r²SCAN, of the electrons alone, at long wavelengths gives triclinic La₁₃Sc₁₁O₃₆ (space group P-1) a refractive index (RI) of 2.147 and a refractive index anisotropy (Δn) of 0.047.
HSE06 predicts that Rb2Al2Sb2O7 (space group P-3m1) has a calculated band gap of 4.70 eV.
r2SCAN gives cubic perovskite LaAlO₃ a magnetic moment per atom of 0.00 μB per atom.
PBEsol predicts that hexagonal La₃Y₂C (space group P6₃/mmc) has a magnetic moment per atom of 0.00 μB per atom.
r2SCAN gives hexagonal CsNb₉S₁₈ (space group P-6m2) a mass per unit volume of 3.19 g/cm³, an energy above the convex hull of competing phases of 8 meV per atom and a cohesive energy (E_coh) of 5.27 eV atom⁻¹.
r²SCAN+rVV10 predicts that orthorhombic CdSeO₄ (space group Pmn2₁) has a mass per unit volume of 5.36 g/cm³, an energy above the convex hull of competing phases of -29 meV per atom and a cohesive energy (E_coh) of 3.60 eV atom⁻¹.
isotropic Eliashberg theory in PBEsol predicts that monoclinic CaSb₂ (space group P2₁/m) has an isotropic Migdal–Eliashberg critical temperature of 0.7 K. In experiments on it, the superconducting temperature is 1.52 K (by heat capacity, on a single crystal).
a learned potential, harmonic, on a structure that the potential relaxed and DFT didn't gives monoclinic BaTeF₆ (space group Pm) a lowest zone-center optical phonon frequency (MLIP, imaginary shown as negative) of 53 1/cm, a highest Γ-point phonon frequency without LO-TO splitting (machine-learning potential) of 618 1/cm, a lowest cell-doubling zone-boundary phonon frequency (MLIP, imaginary modes shown as negative) of 13 1/cm, a largest imaginary phonon frequency from a machine-learning potential (given as negative, 0 if none) of 0 1/cm, a MLIP maximum phonon frequency of 660 1/cm and a ⟨ω_ph⟩ (ML potential) of 251 1/cm.
DD-r²SCANH predicts that sodalite (Na₄Al₃Si₃O₁₂Cl) has a calculated band gap of 9.28 eV.
r2SCAN predicts that cubic WSi (space group P2₁3) has a ΔH_f of -0.16 eV atom⁻¹.
vdW-DF-cx predicts that orthorhombic BaCdTe₂ (space group Cmc2₁) has a volume per atom of 35.7 Å^3/atom.
PBEsol with the coupling to phonons predicts that rhombohedral InP₃ (space group R-3m) has an electronic specific heat coefficient γ of 1.98 mJ/(mol K²).
r²SCAN+rVV10 gives orthorhombic BaZnAsP (space group Imm2) a volume per atom of 23.7 Å^3/atom.
r2SCAN predicts that hexagonal YPO₄ (temperature: 300) has a r2SCAN BTE 4ph share of heat-carrying phonon scattering at T = 300 K of 9 % and a cutoff MFP giving half of the total lattice thermal conductivity at 300 K by the BTE with the r2SCAN meta-GGA of 15.8 nm.
r2SCAN gives triclinic Hf₃GeO₈ (space group P1) a high-frequency dielectric constant of 4.45, a lowest zone-centre optical mode frequency of 80 1/cm, a maximum zone-center phonon frequency with LO-TO splitting of 801 1/cm and an average polar-mode frequency ⟨ω⟩ of 241 1/cm.
r²SCAN+rVV10 predicts that tetragonal Li₃AlP₂ (space group P-4m2) has a volume per atom of 15.2 Å^3/atom.
r2SCAN gives cubic MgIr₂Al (space group Fm-3m) a calculated band gap of 0.00 eV.
r²SCAN+rVV10 predicts that PtBr2 (space group Pnnm) has a volume per atom of 26.3 Å^3/atom.
r2SCAN gives β-NiH a calculated band gap of 0.00 eV.
r²SCAN+rVV10 predicts that rhombohedral ZnGa₂ZrN₄ (space group R3m) has a maximum thickness-mode coupling k_t² for longitudinal bulk acoustic waves of 1.3 %, a d_33,max of 4.1 pC/N, a largest e_33 over all crystal orientations of 1.07 C/m2, a piezoelectric voltage coefficient g_33 along the direction of its maximum of 18.1 mV m/N, a d_h of 0.7 pC/N and a maximum shear-mode piezoelectric charge coefficient of 8.0 pC/N.
r2SCAN predicts that rhombohedral LiZnF₃ (space group R3c) has an effective mass of electrons of 0.56 m_0.
r²SCAN+rVV10 with independent particles and HSE06's gap gives CsGeBr2Cl (space group Cmcm) an ion-clamped dielectric constant within the independent-particle approximation (IPA) of 4.46, a V-number of 11.6, a polarization anisotropy of the absorption onset of 0.71 eV, a maximum theoretical power conversion efficiency (PCE) of a solar absorber layer 500 nm thick of 2.1 % and an α at λ = 589 nm of 0.00 per μm.
r2SCAN gives rhombohedral CaPrCo₂O₆ (space group R32) (remark: 4f moments left out) a largest site-resolved magnetic moment of 1.59 μ_B, a μ_0M_s of 0.39 T, an absolute DOS spin polarization at E_F of 52 % and an energy of the lowest non-ferromagnetic order relative to the ferromagnetic state of 7 meV per magnetic atom.
r2SCAN gives monoclinic Pt₂O₃F₂ (space group C2/m) a volume per atom of 11.6 Å^3/atom.